DFT results

formula, space group, case, theory, remark, result, experiment
Zn₃Al, "Pm3̄m, No. 221", -, r2SCAN, -, density of states within about 0.4 eV of the Fermi level 0.295 states/eV per atom, -
BaPtZn₂Si, "I4mm, No. 107", -, PET-OMat-S (machine-learned potential), -, lowest optical phonon at the zone centre (negative if imaginary) 82.92 cm⁻¹, -
BaLaPd₂Sb₂, "P3̄m1, No. 164", -, PBEsol, -, "elastic constant C33 83.04 GPa; elastic constant C44 28.80 GPa; Drude plasma energy (mean over directions) 3.159 eV; Drude plasma energy (in the basal plane) 3.848 eV; Drude plasma energy (along c) 0.562 eV; resistivity times mean free path, ρλ (mean over directions) 30.25 10⁻¹⁶ Ω m²", -
NaSrAlH₆, "F4̄3m, No. 216", -, PET-MAD-S 1.6 (machine-learned potential), -, shear modulus (Hill average) 27.18 GPa; Young's modulus (Hill average) 62.82 GPa; elastic constant C11 65.68 GPa; elastic constant C12 12.80 GPa; elastic constant C44 27.68 GPa; Poisson's ratio (Hill average) 0.156, -
Hf₂Sn₂O, "P4/mmm, No. 123", -, PBEsol, -, volume 19.1 Å³/atom, -
Cs₄ZnP₂, "R3̄m, No. 166", +0.8% biaxial strain parallel to (0001), PBEsol, -, lowest optical phonon at the zone centre (negative if imaginary) 31.54 cm⁻¹, -
orthorhombic copper zinc silicon sulfide, -, pressure: 10 GPa, PBEsol, -, lowest optical phonon at the zone centre (negative if imaginary) 50.51 cm⁻¹; mean electronic relative permittivity 7.792; long-wavelength refractive index (mean over directions) 2.791, -
open-framework Si (Si24), Cmcm, +1% biaxial strain in the (010) plane, HSE06, -, calculated band gap 1.01 eV, "unstrained Si (open-framework Si24, Cmcm): band gap = 1.3 eV (quasidirect)"
BaAg₂As₄, "Fddd, No. 70", cell parameters taken from BaAg₂P₄, LDA, -, density of states within about 0.4 eV of the Fermi level 0.150 states/eV per atom, -
PtNiSi₄, "R3̄m, No. 166", -, PET-OMat-S (machine-learned potential), -, volume 14.9 Å³/atom, -
LiLa₂CuO₂S₂, "P4̄m2, No. 115", "(100) in-plane biaxial strain of +1.6%, no out-of-plane cell relaxation", PBEsol+D3, -, "energy relative to the unstrained cell 4.925 meV/atom; mean in-plane stress, positive in tension 2.965 GPa", -
Rb₃RhH₆, "Fm3̄m, No. 225", "-2.4% strain along [110], no Poisson relaxation", MACE-MPA-0 (machine-learned potential), -, "energy relative to the unstrained cell 1.406 meV/atom; uniaxial stress, positive in tension -1.221 GPa", -
Mg₂NbIn, "P4/mmm, No. 123", -, SOGGA11, -, volume 20.6 Å³/atom, -
Si₂CGe, "I4̄2d, No. 122", -2.25% biaxial strain parallel to (001), PBEsol, -, "energy relative to the unstrained cell 11.65 meV/atom; mean in-plane stress, positive in tension -5.706 GPa", -
Rb₂NaCaF₆, "Fm3̄m, No. 225", pressure: 3 GPa, LDA, "doubtful: a missing or small moment may come from starting with too little spin, or none", density of states within about 0.2 eV of the Fermi level 1.880 states/eV per atom, -
CsYIn₂Br₃Cl₃, "P1, No. 1", -, MS1, -, volume 39.8 Å³/atom, -
KRb₃Pt₂H₄, "P4̄m2, No. 115", -2.4% axial strain in the [100] direction, AM05, -, volume 26.2 Å³/atom, -
Ba2InO3Br, P4/nmm, +2% biaxial strain in the (001) plane, PBEsol+D3(BJ), -, volume 19.7 Å³/atom, -
CaZn₂P₂, "P3̄m1, No. 164", +4.5% axial strain in the [112̄0] direction, r2SCAN, -, volume 19.5 Å³/atom, unstrained CaZn2P2 (P-3m1): volume = 19.31 Å³/atom (diffraction)
SrMo2Si2C, P4/mmm, -, SCAN, doubtful: it includes the strain energy of another functional's geometry, formation energy -0.29 eV/atom, -
SnGe, "Pmma, No. 51", -, HSE06, -, calculated band gap 0.00 eV, -
BaCuP, "P6₃/mmc, No. 194", -, AM05, -, calculated band gap 0.00 eV, -
RuRh2Pt, P4/mmm, -, PBEsol+DMFT, -, largest lasting moment of a d shell in the paramagnet 0.138 μB; largest instantaneous moment of a d shell 1.626 μB; mass enhancement of the quasiparticles 1.166, -
Ta3Pt, Pm-3n, -, PBEsol, -, formation energy -0.43 eV/atom, -